Calculated properties

Compound, Symmetry, Method, Volume per atom [Å^3/atom], measured
Ag2CuAl2V3O12, C2/c, r²SCAN+rVV10, 11.6, -
Dy2Ru2BeSi3, Amm2, r²SCAN, 17.0, -
Ca11Pd2Ge17O48, P1, HSE06, 11.6, -
zircon-type NbBO4, -, r²SCAN, 8.9, volume 8.81 Å³/atom (diffraction)
Cu15Cd8InSi8Te8S24, P1, r²SCANh, 21.4, -
ordered Sr2Ag3Hg0.5Cd0.5As3O12, P-1, r²SCANh, 14.6, -
Y3N2, R-3m, r²SCAN+rVV10, 18.3, -
(NH4)4KMgZn6In2F21, P1, r²SCAN, 9.4, -
Sr4CuFeO8, Cmmm, r²SCAN, 12.9, -
Pt4Au7Cd, P3m1, r²SCAN, 16.8, -
Cs2SnO3, Cmc21, HSE06, 25.6, -
Zr2SiAs3, P-4m2, r²SCAN, 18.6, -
Ag4Mg8ZnAl3Te16, P-4m2, r²SCAN, 32.2, -
FrLiAl4Sb2Te4, P1, r²SCAN+D4, 32.0, -
BeGe3N3F5, P-31m, vdW-DF-cx, 13.7, -
Y3Sb5O12, P4mm, r²SCAN, 15.1, -